1. SnGaAuPd2 [P3m1, no. 156]: HSE DOS near EF (about ±0.2 eV) 0.318 states/eV per atom
2. PtY3Mg3Si2 [P-62m, no. 189]: optB88-vdW DOS near EF (about ±0.2 eV) 0.411 states/eV per atom
3. Co2CaSi2N [I4/mmm, no. 139]: WC DOS near EF (about ±0.2 eV) 0.604 states/eV per atom
4. Ga2AuPt3Mg4 [C2, no. 5], (001) in-plane biaxial strain of +3%: HSE DOS near EF (about ±0.2 eV) 0.256 states/eV per atom, E_strain 15.88 meV per atom, average in-plane normal stress (+ tensile, − compressive) 4.691 GPa
5. RuSc2Mg3 [P4/mmm, no. 123]: HSE12+SOC DOS near EF (about ±0.2 eV) 0.327 states/eV per atom
6. MoTaN [P4/nmm]: GGA-PBEsol DOS near EF (about ±0.2 eV) 0.573 states/eV per atom, free-carrier plasma energy averaged over all directions 4.229 eV, intraband plasma frequency ωp (E ∥ ab) 4.796 eV, unscreened plasma frequency along c 2.766 eV, orientationally averaged ρλ figure of merit 11.41 10⁻¹⁶ Ω m², ρλ perpendicular to the c-axis 9.124 10⁻¹⁶ Ω m²
7. hcp Co: r²SCAN DOS near EF (about ±0.2 eV) 0.775 states/eV per atom, spin polarisation near the Fermi level -68.03 %, maximum local spin moment 1.818 μB; vs lab value: ordered moment = 1.71 μB (powder, for Co)
8. Zr3AgZn2 [P4/mmm]: r²SCAN (remark: doubtful: it relaxed to a cell whose proportions differ from the given one's by over 8%) DOS near EF (about ±0.2 eV) 0.565 states/eV per atom, free-carrier plasma energy averaged over all directions 3.279 eV, intraband plasma frequency ωp (E ∥ ab) 3.415 eV, unscreened plasma frequency along c 2.990 eV, orientationally averaged ρλ figure of merit 19.15 10⁻¹⁶ Ω m², ρλ perpendicular to the c-axis 17.10 10⁻¹⁶ Ω m²
9. CuY2Mg [P4mm, no. 99]: HSE DOS near EF (about ±0.2 eV) 0.954 states/eV per atom, average Fermi velocity 3.858 10⁵ m/s
10. CuBa4 [Pm-3m, no. 221]: LDA DOS near EF (about ±0.2 eV) 1.116 states/eV per atom
11. V5Mo [Cmmm]: r2SCAN+rVV10 DOS near EF (about ±0.2 eV) 1.348 states/eV per atom
12. AlSrSi2 [P-3m1, no. 164]: r²SCAN (remark: doubtful) DOS near EF (about ±0.2 eV) 0.182 states/eV per atom